BaO4 (space group P2/m, no. 10) by rev-vdW-DF2 (remark: doubtful: the cell isn't fully relaxed) -> reflectance at 589 nm 4.995 %, refractive index at 589 nm 0.637, extinction coefficient at 589 nm 0.052, refractive index at 193 nm 1.638, extinction coefficient at 193 nm 0.549
TaF5 (space group P4/n), on the lattice of VF5 by TASK -> calculated band gap 7.16 eV
B2 PtAl (space group Pm-3m, no. 221) by hybrid DFT (HSE06) -> calculated band gap 0.00 eV [expt.: PtAl (cubic chiral B20 (FeSi type), P213): band gap 0 eV (metallic, no gap)]
C3H5N3O8 (space group Cmc21), at 4 GPa by HISS -> calculated band gap 6.39 eV